| Compound | Space group | expt. | Method | Result |
|---|---|---|---|---|
| Ca16HfV15O48 | P-1 | - | r2SCAN+U | mass per unit volume 4.48 g/cm³; energy above the convex hull of competing phases 7 meV per atom |
| EuZnGe | P63/mmc | saturation moment per atom 2.333 μB (hexagonal ZrBeSi-type, single crystal, in a saturating field, 1.8 K, SQUID magnetometry) | r2SCAN+rVV10 | largest atomic magnetic moment 6.80 Bohr magnetons; magnetic polarization J 1.22 T; abs(P(EF)) 95 %; min(E_non-FM) − EFM 36 meV per magnetic atom |